Calculated properties

rutile TiO2 (P42/mnm) by LDA -> volume per atom 10.1 Å^3/atom; vs experimental value: volume 10.41 Å³/atom (diffraction)
ordered Ta0.25Nb0.75Bi (Pmm2), -1% strain applied along the [001] axis by PBE -> volume per atom 23.2 Å^3/atom
RuWCN (Pmm2) by SevenNet-l3i5 (machine-learned potential) -> volume per atom 10.2 Å^3/atom
RbNiZn3F9 (P-6c2) by PBE+U -> volume per atom 18.4 Å^3/atom